Simulation summary

* HfTiV2O8 (space group C222), -1% biaxial strain in the (010) plane: DFT (PBEsol) volume 11.5 Å³ per atom
* rhombohedral BiRuO3 (space group R3c, rhombohedral), biaxially strained by -0.8% in the (0001) plane: MACE-MPA-0 (machine-learned potential) volume 12.7 Å³ per atom
* simple cubic Bi: r2SCAN+D3(BJ) density of states within about 0.2 eV of the Fermi level 0.523 states/eV per atom, mean Fermi velocity 17.82 10⁵ m/s
* NbWReS6, nanosheet, isotropic in-plane strain of +2.4%: DFT (LDA) ionization energy 5.57 eV
* tetragonal SrFBr (space group P4/nmm, tetragonal), cell parameters taken from SrFCl: DFT (PBEsol) lowest optical phonon at the zone centre (negative if imaginary) 101.8 cm⁻¹, mean electronic relative permittivity 3.490, long-wavelength refractive index (mean over directions) 1.868, birefringence (extraordinary less ordinary index) -0.044; vs measured: unstrained SrFBr (P4/nmm): refractive index = 1.728 (powder, at 589 nm, in the basal plane, grain immersion in white light)
* Pb2SSe, nanosheet: r2SCAN+rVV10 (remark: doubtful) electron affinity 2.69 eV
* orthorhombic Fe3NiB4 (space group Imm2, orthorhombic), -1% axial strain in the [001] direction: DFT (PBEsol) magnetic moment 0.42 μB per atom
* PdWS3Se (space group P3m1): hybrid DFT (HSE06) (remark: doubtful: the step to a band edge, which was taken from another method's bands, may not hold here) theoretical band gap 0.00 eV